Ba2Au4ZnGaIn2 in C222, No. 21 (+2% biaxial strain in the (001) plane) was studied in MACE-MPA-0 (machine-learned potential), where its volume equals 25.9 Å³/atom.
Sr4P2ClBr in P2/m was studied in WC, where its theoretical smallest direct gap equals 1.452 eV.
alpha-ThSi2-type LaSi2 was studied in PET-MAD-S 1.6 (machine-learned potential), where its volume equals 21.5 Å³/atom.
the Mg-Ir-Ga compound MgIr2Ga in P4/mmm, No. 123 (-0.75% biaxial strain in the (100) plane) was studied in hybrid DFT (HSE06), where its density of states within about 0.2 eV of the Fermi level equals 0.205 states/eV per atom, its mean Fermi velocity equals 11.31 10⁵ m/s, its energy relative to the unstrained cell equals 2.104 meV/atom and its mean in-plane stress, positive in tension equals -3.249 GPa.
h-BN (+3% shear strain between [0001] and [1-100]) was studied in r2SCAN+rVV10, where its mean distance to the nearest neighbour equals 1.444 Å, its shortest distance from N to its first shell of neighbours equals 1.444 Å and its longest distance from N to its first shell of neighbours equals 1.444 Å.
Within DFT (r2SCAN), the W-Ti compound W2Ti in Cmmm, No. 65 is found to have an electron-phonon coupling constant λ of 0.669 and an electrons' mean free path at 300 K of 4.404 nm.
Li2ReBr2Cl4 in P-1, No. 2 was studied in r2SCAN+rVV10 (remark: not the ground state; doubtful), where its mean electron mass equals 2.06 m_e.
Within WC, the silver scandium sulfide AgScS2 in I-42d, No. 122 is found to have a volume of 23.3 Å³/atom.
Ag2HgCl2Br2 in C2, No. 5 was studied in DFT (PBEsol), where its volume equals 28.9 Å³/atom.
VF2Cl2 in P2/c, No. 13 (at 4.5 GPa) was studied in MS1, where its largest spin moment on one atom equals 1.045 μB.
the titanium zirconium germanide TiZrGe in P4/nmm, No. 129 was studied in MS0, where its volume equals 18.3 Å³/atom.
CoRh2Pd in I-4m2 was studied in DFT (PBEsol), where its elastic constant C12 equals 203.0 GPa, its elastic constant C13 equals 181.7 GPa, its elastic constant C33 equals 356.0 GPa, its elastic constant C44 equals 149.7 GPa, its largest spin moment on one atom equals 1.872 μB and its Poisson's ratio (Hill average) equals 0.292.
ordered Sr0.5Ca0.5HfN2 in P4mm, No. 99 was studied in DFT (PBEsol), where its volume equals 15.9 Å³/atom.
ordered In0.875Al0.125As in R3m, No. 160 was studied in PET-MAD-S 1.6+D3(BJ) (machine-learned potential), where its energy of formation equals -0.39 eV/atom.
Within r2SCAN+D3(BJ)-ATM, Sr2Ca2AsS2Cl in Imm2, No. 44 (remark: doubtful: it includes the strain energy of another functional's geometry) is found to have an energy of formation of -2.25 eV/atom.
Within DFT (PBEsol), ScRuCo2C in P4/mmm (+2% biaxial strain in the (001) plane) is found to have a volume of 11.9 Å³/atom.
Within hybrid DFT (HSE06), ordered Sc0.875Ga0.125N in Cmmm, No. 65 is found to have a theoretical smallest direct gap of 1.328 eV.
Within r2SCAN+D3(BJ), SrN3Br in P21/m (on the lattice of SrN3Cl) is found to have a lowest optical phonon at the zone centre (negative if imaginary) of 86.06 cm⁻¹, a mean electronic relative permittivity of 3.412 and a long-wavelength refractive index (mean over directions) of 1.847.
Within hybrid DFT (HSE06), the yttrium indium bismuth oxide Y6InBiO2 in Fm-3m, No. 225 is found to have a theoretical band gap of 0.00 eV.
Within N12, LiZnAs in P4/nmm is found to have a lowest optical phonon at the zone centre (negative if imaginary) of 86.15 cm⁻¹.
Within MACE-MPA-0 (machine-learned potential), Mg5TeSe4 in Immm is found to have a volume of 22.0 Å³/atom.
the vanadium molybdenum sulfide VMoS4 in Amm2, No. 38 was studied in HSE06+D3(BJ), where its energy of formation equals -1.05 eV/atom.
Within hybrid DFT (HSE06), GeI2 in R-3m is found to have a theoretical smallest direct gap of 2.636 eV. Measurements on GeI2 (P-3m1) find a band gap of 2.59 eV (optical measurement).
Within PET-MAD-S 1.6 (machine-learned potential), the Ca-Mg-La compound Ca3Mg3La4 in P2/m, No. 10 (remark: doubtful) is found to have a shear modulus (Hill average) of 13.50 GPa, a Young's modulus (Hill average) of 34.61 GPa, a Poisson's ratio (Hill average) of 0.282, a longitudinal speed of sound in a polycrystal of 3.477 km/s, a transverse speed of sound in a polycrystal of 1.916 km/s and an elastic Debye temperature of 196.6 K.